Simulation summary

Calculations on FeGaAl in I4mm (pressurized to 8 GPa) with DFT-PBEsol yield a volume per atom of 11.9 Å³/atom.
Calculations on BeCd3S4 in I-42m (+2% strain applied along the [110] axis) with hybrid DFT (HSE06) yield a volume per atom of 22.2 Å³/atom.
With DFT-PBEsol, we obtain for Zr8Pt4Zn3Hg in Immm (biaxially strained by +1.5% in the (001) plane) a volume per atom of 18.2 Å³/atom.
Calculations on La12PdAuIn4 in P-62m (biaxially strained by -1.5% in the (0001) plane) with DFT-PBEsol yield a volume per atom of 29.9 Å³/atom.
Experimentally, UCo2 (Fd-3m) has a volume of 14.16 Å³/atom (diffraction). Calculations on UCo2 in Fd-3m with OFR2 (remark: doubtful) yield a volume per atom of 13.2 Å³/atom.
With MACE-MPA-0 (machine-learned potential), we obtain for YNiZn4 in F-43m a volume per atom of 15.8 Å³/atom.
In experiments on unstrained C6H4S4 (P21/c), the volume is 14.38 Å³/atom (290 K, diffraction). Calculations on monoclinic tetrathiafulvalene (C6H4S4) (biaxially strained by +1.5% in the (001) plane) with r2SCAN+D3(BJ) yield a volume per atom of 13.8 Å³/atom.
With DFT-PBEsol, we obtain for SrFeN2 in Cmce (biaxially strained by +0.75% in the (100) plane) a volume per atom of 13.7 Å³/atom.
Calculations on Cr4Al11 in P-1 with DFT-PBEsol (remark: doubtful: the cell's symmetry or starting geometry may have kept it from a lower structure) yield a volume per atom of 14.4 Å³/atom.
Calculations on Si2H4O2SSe in Pc (pressurized to 1 GPa) with HSE06+D3 yield a volume per atom of 13.6 Å³/atom.
As measured, AsSb (R-3m) has a volume of 25.35 Å³/atom (diffraction). With r2SCAN+D3(BJ), we obtain for AsSb in Fm-3m a volume per atom of 23.9 Å³/atom.
Calculations on SnS2 in R-3m with rev-vdW-DF2 yield a volume per atom of 23.4 Å³/atom.